[WC] Ba1 Fe1 O6 Ru1 (space group P312) (remark: doubtful): calculated band gap = 0.00 eV
[M06-2X] Hg1 Mg3 S1 Te3 (space group Amm2): calculated band gap = 3.65 eV
[HSE06+D3(BJ)] Te8 Ti3 Zr1 (space group R-3m), under uniaxial strain of -1.5% in the [1-100] direction: calculated band gap = 0.00 eV
[DFT-PBEsol] Mo1 Nb2 Ru1 (space group Pmmm): calculated band gap = 0.00 eV
[DFT-r2SCAN] Cu1 P1 S3 (space group P4_2/mnm), pressurized to 6 GPa: calculated band gap = 1.21 eV; vs experimental value: Cu1 P1 S3 (P42/mnm) at ambient pressure: band gap 2.2 eV (298 K, UV-vis diffuse reflectance)
[DD-r2SCANH] Hf1 N2 Zn1 (space group I-42d): calculated band gap = 3.54 eV
[TPSS] Mg2 N2 Sr1 (space group P-3m1), biaxially strained by +1% in the (0001) plane: calculated band gap = 1.85 eV
[DFT-PBEsol] As4 Be2 Ge1 Sn1 (space group I-4), biaxially strained by +1% in the (001) plane: calculated band gap = 0.59 eV
[DFT-HSE06] Ga4C2SSe (space group I-4), on the lattice of Al4C2SSe: calculated band gap = 2.18 eV
[DFT-HSE06] In1 La2 Si1 (space group Amm2): calculated band gap = 0.00 eV
[DFT-PBEsol] La2GeSi (space group Amm2): calculated band gap = 0.00 eV
[DFT-HSE06] Rb2AuF (space group R-3m): calculated band gap = 2.37 eV
[HSE06+D3] gold(III) bromide (AuBr3) (space group P-1), pressurized to 4.5 GPa: calculated band gap = 1.41 eV
[DFT-r2SCAN] Nb1 Se5 V1 (space group Pnma): calculated band gap = 0.00 eV
[MS-B86bl] Pt1 Ru1 W2 (space group P4/mmm): calculated band gap = 0.00 eV
[DFT (LDA)] wurtzite magnesium selenide (space group P6_3mc), biaxially strained by -1.5% in the (10-10) plane: calculated band gap = 2.37 eV; vs experimental value: unstrained MgSe (zinc blende, F-43m): band gap 4.05 eV (300 K)
[GLLB-SC] AgAlTe2 (space group I-42d), at 2 GPa: calculated band gap = 2.45 eV; vs experimental value: AgAlTe2 (I-42d) at ambient pressure: band gap 2.35 eV
[HISS] Ge5 Si2 Sn1 (space group I-4): calculated band gap = 1.05 eV
[DFT-HSE06] Fe1 Ga1 Nb1 Ni1 (space group I-4m2): calculated band gap = 0.00 eV
[MN12-SX] Ba3Fe2PbO9 (space group P-3m1) (remark: not the ground state): calculated band gap = 0.00 eV
[DD-r2SCANH+SOC] Be1 Hg2 Te5 Zn2 (space group R3m): calculated band gap = 0.94 eV
[PBEsol+D3] Al1 In4 Sb5 (space group I-4): calculated band gap = 0.00 eV
[SCAN] MnTe2 (space group P63/mmc) (remark: not the ground state): calculated band gap = 0.00 eV
[DD-RSH-CAM] Al3 In1 N4 (space group Pm): calculated band gap = 3.86 eV
[HISS] delta-Al3Ni2 (space group P-3m1), -2% uniaxial strain along [11-20]: calculated band gap = 0.00 eV
[DFT-HSE06] Ag1 Al3 Cu2 S6 (space group C2): calculated band gap = 2.63 eV
[MN15] Al3 Ga1 Sb4 (space group Pmm2): calculated band gap = 2.53 eV
[TM] scandium monotelluride (ScTe) (space group P6_3/mmc), biaxially strained by +0.8% in the (0001) plane: calculated band gap = 0.00 eV
[DD-r2SCANH] Ba3In2P4 (space group C2/c): calculated band gap = 2.06 eV
[DFT-HSE06] MgCu2SiSe4 (space group Pmn21): calculated band gap = 2.13 eV
[B3LYP] MgZn5O6 (space group P-3m1), +0.5% uniaxial strain along [0001]: calculated band gap = 3.49 eV
[evGW@r2SCAN] Pb4 S3 Se2 Sn1 (space group Imm2), biaxially strained by -1% in the (100) plane: calculated band gap = 0.17 eV